Computed values

DFT (r2SCAN) gives orthorhombic SrAl2SiO3N2 [P212121] (remark: without LO-TO splitting) a maximum zone-center phonon frequency (no LO-TO splitting) of 1007 1/cm. hybrid DFT (HSE06) gives MnVO4 [Cmcm] a theoretical lowest direct bandgap of 1.71 eV. DFT (r2SCAN) predicts that monoclinic Zn3Te2Se [Cc] has a mean atomic volume of 26.5 Å³ per atom. r²SCAN+rVV10 predicts that triclinic Cu5Au4Al [P-1] has a bulk elastic modulus of 163 GPa. r²SCAN+rVV10 gives tetragonal CaZrV2O8 [I-4m2] a theoretical density of 4.01 g/cm3, an energy above the convex hull of competing phases of -23 meV atom⁻¹ and a crystal binding energy relative to isolated atoms of 6.51 eV atom⁻¹. DFT (r2SCAN) gives MgZn2-type CeOs2 a mean atomic volume of 18.2 Å³ per atom. r²SCAN+rVV10 predicts that rhombohedral Sc2TlP [R-3m] has a mean atomic volume of 21.8 Å³ per atom. r²SCAN+rVV10 predicts that Tm3NiAl3Si2 [P-62m] (remark: 4f levels left out) has a theoretical E_g of 0.00 eV. DFT (r2SCAN) predicts that the (2 3 0) facet of monoclinic Ag2HgGeSe2S2 [Pc] (remark: perhaps lowered by a distortion) has a γ_surf of 0.24 J/m². r²SCAN+rVV10 predicts that the (11-4) surface of CdAl4As4S [Cm] has a semilocal ionization energy of 5.68 eV and an electron affinity E_ea calculated with a semilocal XC functional of 3.66 eV. r²SCAN+rVV10 gives CdC6O4N2H2 [P21/c] a mean atomic volume of 10.7 Å³ per atom. Measurements on CdC6O4N2H2 (P21/c) find a volume of 11.25 Å³/atom (298 K, diffraction). r²SCANh gives triclinic PbHg7Zn8S16 [P1] a formation energy per atom of -0.59 eV atom⁻¹. hybrid DFT (HSE06) predicts that tetragonal KNaO [P4/nmm] has a theoretical lowest direct bandgap of 4.06 eV. r²SCAN+rVV10, against HSE06's band edges gives Ag incorporated on the Cd sublattice (Ag_Cd) in tetragonal ordered Cd0.75Zn0.25Te [I-42m] a defect acceptor level above the valence band edge of 0.16 eV and an energy separation between the deepest defect level and the nearest band edge of 0.16 eV. DFT (r2SCAN) predicts that orthorhombic ScPd6Ga [Cmmm] has a magnetization M of 0.00 μB per atom. DFT (r2SCAN) predicts that cubic ZnMn2S4 [Fd-3m] has a bulk elastic modulus of 83 GPa.